{"formula": "orthorhombic Pb4Zn2Se4TeS", "sg": "Amm2, No. 38", "xc": "DFT-PBEsol", "volume [Å³/atom]": 26}
{"formula": "orthorhombic BaHfTi2O7", "sg": "Imma, No. 74", "xc": "DFT-HSE06", "theoretical smallest direct gap [eV]": 4.069}
{"formula": "In4TeSeS2", "sg": "R3m", "case": "+3.38% shear strain between [1-100] and [0001]", "xc": "PBE+D3(BJ)", "mean distance to the nearest neighbour [Å]": 2.649, "shortest distance from In to its first shell of neighbours [Å]": 2.574, "longest distance from In to its first shell of neighbours [Å]": 2.799}
{"formula": "hexagonal AcN", "sg": "P63mc, No. 186", "case": "+1.5% biaxial (0001) strain at constant perpendicular cell length", "xc": "DFT (LDA)", "density of states within about 0.2 eV of the Fermi level [states/eV per atom]": 0.073}
{"formula": "tetragonal Pb2SSe", "sg": "P4/nmm, No. 129", "case": "-2.4% axial strain in the [001] direction", "xc": "DFT-r2SCAN", "lattice constant a [Å]": 4.308, "lattice constant c [Å]": 11.89, "density [g/cm³]": 7.911, "mean distance to the nearest neighbour [Å]": 2.936, "shortest distance from Pb to its first shell of neighbours [Å]": 2.899, "longest distance from Pb to its first shell of neighbours [Å]": 3.046}
{"formula": "orthorhombic Ti3Pt2CuAl6", "sg": "Imm2, No. 44", "xc": "DFT (LDA)", "longest distance from Pt to its first shell of neighbours [Å]": 2.880}
{"formula": "Pd4Au3Ag2In3", "sg": "P-3m1", "xc": "DFT-r2SCAN", "lattice constant a [Å]": 4.598, "lattice constant c [Å]": 11.34, "density [g/cm³]": 12.61, "mean distance to the nearest neighbour [Å]": 2.769}
{"formula": "rhombohedral Ga2O3", "sg": "R-3, No. 148", "case": "in the Al2O3 lattice", "xc": "DFT-PBEsol", "mean distance to the nearest neighbour [Å]": 1.845, "mean distance from the Ga site to its 6 nearest neighbours [Å]": 1.946}
{"formula": "Ti4CN", "sg": "I-4m2", "case": "+1% biaxial strain in the (001) plane", "xc": "DFT-PBEsol", "strain normal to the (001) plane [%]": -0.565}
{"formula": "monoclinic Al6Sb5As", "sg": "Pm, No. 6", "case": "-1.5% axial strain in the [100] direction", "xc": "DFT-r2SCAN", "mean electron mass [m_e]": 0.21}
{"formula": "Co2TiAl4", "sg": "Cm", "case": "-0.75% uniaxial strain along [001]", "xc": "DFT-PBEsol", "volume [Å³/atom]": 13}
{"formula": "TaS2", "case": "sheet, in the TaSe2 lattice", "xc": "DFT-r2SCAN", "work function [eV]": 6.1}
{"formula": "Ge3Sb4", "sg": "P63/m", "xc": "DFT-HSE06", "theoretical band gap [eV]": 0.0}
{"formula": "cubic Li8S3O", "sg": "Pm-3m, No. 221", "case": "+0.75% (001) biaxial strain", "xc": "DFT-PBE", "theoretical smallest direct gap [eV]": 2.990}
{"formula": "zinc-blende SiGe", "xc": "GFN1-xTB (tight binding)", "volume [Å³/atom]": 23}
{"formula": "rhombohedral InSbSe2Te", "sg": "R3m, No. 160", "xc": "PET-OMat-S+D3(BJ) (machine-learned potential)", "lowest optical phonon at the zone centre (negative if imaginary) [cm⁻¹]": 43.95}
{"formula": "rhombohedral Al2AsSb", "sg": "R3m, No. 160", "case": "+2% biaxial (11-20) strain at constant perpendicular cell length", "xc": "TPSS", "energy relative to the unstrained cell [meV/atom]": 9.042, "mean in-plane stress, positive in tension [GPa]": 2.658}
{"formula": "tetragonal PtCu2Al3", "sg": "P4/mmm, No. 123", "case": "+2.25% [001]/[100] shear strain", "xc": "DFT-r2SCAN", "density of states within about 0.2 eV of the Fermi level [states/eV per atom]": 0.249, "energy relative to the unstrained cell [meV/atom]": 2.157, "shear stress [GPa]": 2.284}
{"formula": "trigonal Pb3HfZr2S9", "sg": "P3m1, No. 156", "xc": "HSE06@PBE", "theoretical band gap [eV]": 1.8}
{"formula": "monoclinic Hf3TiO8", "sg": "P2/m, No. 10", "xc": "r2SCANh", "theoretical band gap [eV]": 3.6}
{"formula": "triclinic HfSn3Se8", "sg": "P1, No. 1", "xc": "MACE-MPA-0 (machine-learned potential)", "volume [Å³/atom]": 26}
{"formula": "tetragonal Zr2PtNi", "sg": "P4/mmm, No. 123", "xc": "DFT-PBEsol", "remark": "without LO-TO splitting", "top optical phonon [cm-1]": 226}
{"formula": "Sc4YN5", "sg": "R-3m", "xc": "MACE-MPA-0 (machine-learned potential)", "bulk modulus [GPa]": 181}
{"formula": "rhombohedral BaTiO3", "sg": "R3m, No. 160", "xc": "DFT-PBEsol", "lattice constant a [Å]": 5.658, "lattice constant c [Å]": 6.956, "density [g/cm³]": 6.025, "mean distance to the nearest neighbour [Å]": 2.061, "experimental value": "a = 5.655, c = 6.955 Å (diffraction); BaTiO3 (P4mm): density 6 g/cm³ (300 K)"}